First-principles data

We ran r2SCAN on Rb2BiH [Pnma] and found that its enthalpy of formation is -0.36 eV/atom.
When TlErTe2 [R-3m] is calculated with r2SCAN+rVV10, the mass per unit volume is 7.74 g/cm³ and the formation energy ΔEcp relative to the most competing phases is -52 meV atom⁻¹. Measurements on it find a density of 7.58 g/cm³ (α-NaFeO2 type, X-ray density).
When BiPdSe [P213] is calculated with r2SCAN with spin-orbit coupling, the average spin splitting at the Fermi level (r2SCAN) is 53 meV.
When TiNbN2 [R-3m] is calculated with r2SCAN, from the optical spectrum, the plasma frequency of the conduction electrons is 7.92 eV. When Ti0.5Nb0.5N (alloy, Fm-3m) is measured, the plasma energy is 8.67 eV (film, ellipsometry).
When LaRu2GeAs [I4mm] is calculated with r2SCAN, the electrical resistivity of a square nanowire 8 nm wide at 300 K (r2SCAN) is 23.5 μΩ-cm.
When CdGa6Al [Pm] is calculated with r2SCAN+rVV10, the spin polarization of the current (negative for minority spin) is 0.0 %, the root-mean-square Fermi speed ⟨v_F²⟩^(1/2) is 8.43 10⁵ m/s, the lowest plasma frequency ωp along any direction is 2.67 eV, the resistivity–mean free path product is 20.9 10⁻¹⁶ Ω m², the ρλ along the best axis is 11.0 10⁻¹⁶ Ω m² and the worst-axis ρλ product is 49.8 10⁻¹⁶ Ω m².
We ran r2SCAN on K2GeO2S [C2/m] and found that its enthalpy of formation is -1.64 eV/atom.
When NiSi3P4 [P-43m] is calculated with r2SCAN, the magnetization M is 0.00 μB/atom.
We ran r2SCAN, of the electrons alone, at long wavelengths on NaGaTeS [Cc] and found that its birefringence Δn is 0.305 and its refractive index (RI) is 2.361.
We ran PBE on CsAg2As [R-3m] and found that its mass per unit volume is 5.56 g/cm³, its formation energy ΔEcp relative to the most competing phases is 143 meV atom⁻¹, its cohesive energy is 2.30 eV/atom and its DOS(EF) is 0.20 per eV per atom.
We ran r2SCAN on Ti2NbO2N3 [C2/m] and found that its enthalpy of formation is -2.10 eV/atom.
We ran r2SCAN+rVV10 on SeO2 [P42/mbc] and found that its mass per unit volume is 4.24 g/cm³, its formation energy ΔEcp relative to the most competing phases is -197 meV atom⁻¹ and its cohesive energy is 3.55 eV/atom. Measurements on it find a density of 4.161 g/cm³ (downeyite, X-ray).
We ran r2SCAN on AgOsO3 [Fd-3m] and found that its mass per unit volume is 8.73 g/cm³, its formation energy ΔEcp relative to the most competing phases is 49 meV atom⁻¹, its cohesive energy is 4.70 eV/atom and its DOS(EF) is 0.06 per eV per atom.
When Zr2NbIn [P4/mmm] is calculated with PBEsol with the coupling to phonons, the electronic specific heat coefficient γ is 14.73 mJ/(mol K²).
When KNa2BO3 [Pmmn] is calculated with r2SCAN, the enthalpy of formation is -2.15 eV/atom.
We ran G₀W₀@r2SCAN on Mg4ScO4N [I4/mmm] and found that its lowest direct QP gap from one-shot GW starting from r2SCAN is 2.70 eV and its lowest direct bandgap relative to the fundamental bandgap (one-shot GW from r2SCAN) is 0.00 eV.
When Li2ZrTl [Fm-3m] is calculated with r2SCAN, the enthalpy of formation is -0.01 eV/atom.
When Rb2U2O7 [C2/m] is calculated with r2SCAN, the enthalpy of formation is -3.02 eV/atom. Measurements on Rb2U2O7 (phase not stated) find a formation enthalpy of -3232 kJ/mol (298.15 K, solution calorimetry).
We ran r2SCAN on Ag3AsBr6 [R-3] and found that its enthalpy of formation is -0.44 eV/atom.
When Ag2SnBr6 [Cm] is calculated with HSE06, the calculated direct gap Eg^dir is 1.76 eV.
We ran HSE06 on LiY(CN2)2 [Pbcn] and found that its calculated direct gap Eg^dir is 4.77 eV.
We ran r2SCAN on Pt5Ga3 [Cmmm] and found that its enthalpy of formation is -0.59 eV/atom.
When Cs2Sr2W3O12 [C2] is calculated with r2SCAN, of the electrons alone, at long wavelengths, the refractive index (RI) is 1.657 and the birefringence Δn is 0.029.
When 3R-TaS2 [R3m] is calculated with optB86b-vdW, the enthalpy of formation is -1.13 eV/atom. In experiments on TaS2 (hexagonal), the formation enthalpy is -354 kJ/mol (298 K).
We ran r2SCAN+D4 on NbBr5 [C2/m] and found that its calculated EP at the smallest direct gap is 0.00 eV.
We ran r2SCAN+rVV10 on LuCoC2 [Amm2] and found that its atomic volume is 11.2 Å³/atom.
When Na4LiAgBi2 [P-6m2] is calculated with r2SCAN, the calculated energy band gap is 0.00 eV.
When Ba3SrB8S16 [P222] is calculated with r2SCAN, the atomic volume is 21.1 Å³/atom.
When BaCu2 [I4_1/amd] is calculated with r2SCAN, the magnetization M is 0.00 μB/atom.
We ran HSE06 on LiMgVO4 [Cmcm] and found that its calculated direct gap Eg^dir is 5.10 eV. Measurements on LiMgVO4 (Cmcm) find a band gap of 3.43 eV (powder, UV-Vis diffuse reflectance).
We ran r2SCAN+rVV10 on Sr2SiS4 [P2_1] and found that its mass per unit volume is 3.26 g/cm³ and its cohesive energy is 4.84 eV/atom. Measurements on Sr2SiS4 (monoclinic, P21/m) find a density of 3.18 g/cm³ (direct density measurement).
We ran r2SCAN on Zn3In2S6 [P2/m] and found that its εs is 9.3.